First-principles data

MACE-MPA-0 (machine-learned potential) gives Ge1 Si1 (space group Pmna) a cell volume per atom of 22 Å3/atom. PBE predicts that HfZrTi₂O₈ (hafnium zirconium titanium oxide) (space group Pm) (uniaxially strained by +1% along [001]) has a cell volume per atom of 19 Å3/atom. PBE gives Gd₂Zn₁₇ intermetallic (space group R-3m) a cell volume per atom of 16 Å3/atom. In experiments on Gd2Zn17 (R-3m), the volume is 16.19 Å³/atom (diffraction). PET-OMat-S (machine-learned potential) predicts that Mg3 Se2 Sn1 Te2 (space group Pmmm) has a cell volume per atom of 26 Å3/atom. PBE gives CuInAl intermetallic (space group Fmmm) a cell volume per atom of 18 Å3/atom. PET-OMat-S (machine-learned potential) predicts that CsYHgSe₃ (cesium yttrium mercury selenide) (space group Cmcm) (under biaxial strain of +2% in the (001) plane) has a cell volume per atom of 34 Å3/atom. Experiment gives unstrained CsYHgSe3 (Cmcm) a volume of 30.65 Å³/atom (153 K, diffraction). PET-OMAD-S (machine-learned potential) predicts that Ge1 Pb3 Sn2 (space group Imm2) has a cell volume per atom of 36 Å3/atom. PET-OMAD-S (machine-learned potential) gives HfO2 (space group P6422) (at 1 GPa) a cell volume per atom of 22 Å3/atom. Experiment gives HfO2 (P21/c) at ambient pressure a volume of 11.53 Å³/atom (diffraction). PBEsol predicts that Sr₃ZrTi₂O₉ (strontium zirconium titanium oxide) (space group P4/mmm) has a cell volume per atom of 13 Å3/atom. PBEsol gives In3GaN3As (space group P3m1) a cell volume per atom of 17 Å3/atom. PET-MAD-S 1.6 (machine-learned potential) predicts that vanadia (space group Cmmm) has a cell volume per atom of 11 Å3/atom. In experiments on V2O5 (Pmmn), the volume is 12.65 Å³/atom (diffraction). SevenNet-0+D3(BJ) (machine-learned potential) gives Mo2SSeTe2 (space group P3m1) a cell volume per atom of 21 Å3/atom. PET-OMat-S (machine-learned potential) predicts that TiAs (space group Fm-3m) has a cell volume per atom of 18 Å3/atom. PBE gives Li₂Pb intermetallic (space group Fd-3m) a cell volume per atom of 21 Å3/atom. PET-OMAD-S (machine-learned potential) gives cadmium metastannate (space group C2/m) a cell volume per atom of 13 Å3/atom. PET-MAD-S 1.6 (machine-learned potential) predicts that B2 C1 Ge1 Pb1 (space group Ima2) (at 9 GPa) has a cell volume per atom of 14 Å3/atom. MACE-MPA-0 (machine-learned potential) gives Cu₂TiSnO₆ (copper titanium tin oxide) (space group R3) a cell volume per atom of 11 Å3/atom. PBE+D3(BJ) gives H2Sb2HfO6 (space group P-3m1) (at 1.5 GPa) a cell volume per atom of 14 Å3/atom. PBEsol predicts that NaMg₄LaP₄ (sodium magnesium lanthanum phosphide) (space group P2/m) has a cell volume per atom of 22 Å3/atom. PBE predicts that F2 N1 Na4 P1 (space group P3m1) has a cell volume per atom of 17 Å3/atom. PET-OMat-S (machine-learned potential) gives MgHgZn₂Te₄ (magnesium mercury zinc telluride) (space group P-4m2) (uniaxially strained by -0.75% along [100]) a cell volume per atom of 32 Å3/atom. MEAM (force field) gives CsCl-type cobalt monoaluminide (at 3 GPa) a cell volume per atom of 11 Å3/atom. PBE predicts that Au1 Ga1 S1 Se1 (space group R3m) has a cell volume per atom of 19 Å3/atom. rSCAN gives alpha-germanium monotelluride (space group R3m) (under biaxial strain of +1.5% in the (0001) plane) a cell volume per atom of 28 Å3/atom. In the lab, unstrained GeTe (Fm-3m) shows a volume of 27.27 Å³/atom (diffraction). r2SCAN gives Co₃Ni₂Si₁₀ (cobalt nickel silicide) (space group R-3m) (uniaxially strained by -1% along [1-100]) a cell volume per atom of 13 Å3/atom. PBE gives As2 Ga3 P1 (space group P3m1) (under biaxial strain of +0.5% in the (0001) plane) a cell volume per atom of 23 Å3/atom. PBE predicts that Ti₂Ga intermetallic (space group P6₃/mmc) (uniaxially strained by +2% along [11-20]) has a cell volume per atom of 16 Å3/atom. As measured, unstrained Ti2Ga (P63/mmc) has a volume of 16.15 Å³/atom (diffraction). PBEsol predicts that Ru₂Rh intermetallic (space group Cmcm) (under biaxial strain of -1% in the (100) plane) has a cell volume per atom of 13 Å3/atom. PBEsol gives YInN₂ (yttrium indium nitride) (space group P4/mmm) (under biaxial strain of +1% in the (001) plane) a cell volume per atom of 14 Å3/atom. PBEsol predicts that Hf2GeSn (space group R3m) has a cell volume per atom of 22 Å3/atom. PBE gives Ti₃Hf₂Nb₃Si₈ (titanium hafnium niobium silicide) (space group Pmm2) a cell volume per atom of 16 Å3/atom. LDA gives B2 CoFe a cell volume per atom of 11 Å3/atom. When it is measured, the volume is 11.66 Å³/atom (diffraction).